crystal, space group, case, method, remark, result, measured
GaMg3Sn4, "Pmmm, no. 47", biaxially strained by -0.5% in the (001) plane, SevenNet-l3i5 (machine-learned potential), -, V/N 24.2 Å³ per atom, -
C4NbW2Zr, "C2/m, no. 12", biaxially strained by +1.6% in the (001) plane, mBEEF, -, average DOS within approximately ±0.2 eV of the Fermi level 0.270 states/eV per atom, -
BiPd5, "Cmme, no. 67", -, r2SCAN, -, d_max from Pd to its first coordination shell 3.039 angstrom, -
Pb4S2Se3Sn, "R-3m, no. 166", -, PBEsol, doubtful: the gap is so narrow that the bands may be crossed or inverted, computed min. direct gap 0.144 eV, -
LuVAsO, Pmma, -, r2SCAN, -, computed band gap 0.46 eV, -
Re4Ta2W, "C2/m, no. 12", -, HSE06, -, computed band gap 0.00 eV, -
Ag3CeSb2, "P-3m1, no. 164", -, mTASK, -, net magnetization 0.17 Bohr magnetons per atom, -
Al3Hf2Ru, "P63/mmc, no. 194", "uniaxial strain ∥ [11-20]: +3.6%, transverse dimensions constant", HSE06, -, computed band gap 0.00 eV, -
Al3As6BGa2, "Cm, no. 8", biaxially strained by +2.4% in the (010) plane, r2SCAN, -, V/N 22.0 Å³ per atom, -
GeI6Mn2, "C2/m, no. 12", -, HISS, -, conduction-band effective mass 0.46 mₑ, -
silver(I) arsenate (Ag3AsO4), "P-43n, no. 218", -, rSCAN, -, computed band gap 0.00 eV, "optical gap 1.55 eV (from a Tauc plot for direct transitions, at an unstated temperature, by diffuse reflectance, on a powder)"
C2Lu3, "P-3m1, no. 164", -, HSEsol+SOC, -, average DOS within approximately ±0.2 eV of the Fermi level 0.252 states/eV per atom, -
AgGdIn, "P-62m, no. 189", -, rMS-RPBEl, -, average DOS within approximately ±0.2 eV of the Fermi level 0.500 states/eV per atom; spin polarization near the Fermi level -12.64 %; highest spin magnetic moment among all atomic sites 6.908 μB, -
BaHfS4Sr, "Cmcm, no. 63", -, rev-vdW-DF2, doubtful, reciprocal of the direction-averaged inverse hole effective mass 0.758 mₑ, -
Bi3La6PSe2, "C2/m, no. 12", -, AM05, doubtful: it includes the strain energy of another functional's geometry, heat of formation -1.42 eV/atom, -
NbRuCu, I4mm, -, PBEsol, -, computed band gap 0.00 eV, -
ZrGe3, Cmcm, -, r2SCAN, -, V/N 18.4 Å³ per atom, -
Ba4Zr4O11, Amm2, -, PBEsol, -, heat of formation -3.25 eV/atom, -
O12Tl6W, "R-3, no. 148", constrained to the La6WO12 lattice, HSE06, -, computed min. direct gap 1.324 eV, -
GaIn5P3Sb3, "Pmm2, no. 25", constrained to the In5GaAs3Sb3 lattice, PBEsol, doubtful, optical constant k at λ = 589 nm 1.475, -
Ge3MoW4, "I4/mcm, no. 140", -, PBEsol, -, C33 383.9 GPa; C44 90.07 GPa; Poisson's ratio (Voigt–Reuss–Hill average) 0.320; v_L (polycrystal) 5.188 km/s; polycrystalline transverse sound velocity 2.668 km/s; Debye temperature (elastic) 361.5 K, -
AuGe2Pd8, "C2/m, no. 12", "under biaxial strain of +3% in the (001) plane, other dimensions fixed", MACE-MPA-0 (machine-learned potential), -, strain-induced change in total energy 22.90 meV per atom; average in-plane stress (tensile positive) 7.054 GPa, -
Al3GaS4Te2, "Cm, no. 8", -, rMS-RPBEl, doubtful: it includes the strain energy of another functional's geometry, heat of formation -0.69 eV/atom, -
HfZr6N7, R-3m, -, PET-OMat-S (machine-learned potential), -, V/N 12.1 Å³ per atom, -
Co3Ge2SiTi3, "P-62m, no. 189", -, PBEsol, -, average DOS within approximately ±0.2 eV of the Fermi level 0.845 states/eV per atom; spin polarization near the Fermi level 3.19 %; highest spin magnetic moment among all atomic sites 0.090 μB, -
Ag5CuSn2, "Pm, no. 6", "ε_[001] = -0.5%, uniaxial", r2SCAN, -, average DOS within approximately ±0.2 eV of the Fermi level 0.257 states/eV per atom, -
AlAsSeZn, "R3m, no. 160", -, r2SCAN, -, conduction-band effective mass 0.14 mₑ, -
Ag2STe2, "C2/m, no. 12", "ε_[010] = +1.5%, uniaxial", r2SCAN, -, V/N 27.4 Å³ per atom, -
Cs2Ge2Se5, "P21/c, no. 14", -, HISS, -, computed min. direct gap 3.346 eV, -
AlNbO6Pb2, "Fm-3m, no. 225", constrained to the Ba2AlNbO6 lattice, HSE06, -, C44 109.3 GPa; Poisson's ratio (Voigt–Reuss–Hill average) 0.274; v_L (polycrystal) 5.620 km/s; polycrystalline transverse sound velocity 3.138 km/s; Debye temperature (elastic) 447.6 K, -
AgNiTi4, "P4/mmm, no. 123", biaxially strained by -1% in the (110) plane, EAM (force field), -, strain-induced change in total energy 1.444 meV per atom; average in-plane stress (tensile positive) -1.447 GPa, -
BaAg2SnSe3Te, P1, -3% biaxial strain in the (001) plane, ωB97X, -, computed band gap 5.01 eV, -